{"formula": "hexagonal YAlO₃", "sg": "#194", "case": "with r2SCAN cell and atomic positions", "xc": "G₀W₀@r2SCAN", "calculated minimum vertical gap between the valence and conduction bands [eV]": 6.58}
{"formula": "tetragonal WOCl₄", "sg": "#79", "xc": "HSE06", "calculated electronic band gap [eV]": 3.01}
{"formula": "hexagonal Th₇Rh₃", "sg": "#186", "xc": "rev-vdW-DF2", "V/N [Å³/atom]": 27.0, "measured": "volume 27.40 Å³/atom (diffraction)"}
{"formula": "H4B2O4", "sg": "P21/c", "xc": "r2SCANh", "formation enthalpy [eV atom⁻¹]": -1.43, "measured": "H4B2O4 (phase not stated): formation enthalpy -1410 kJ/mol, or -1.461 eV/atom (single crystal, 298.15 K, solution reaction calorimetry)"}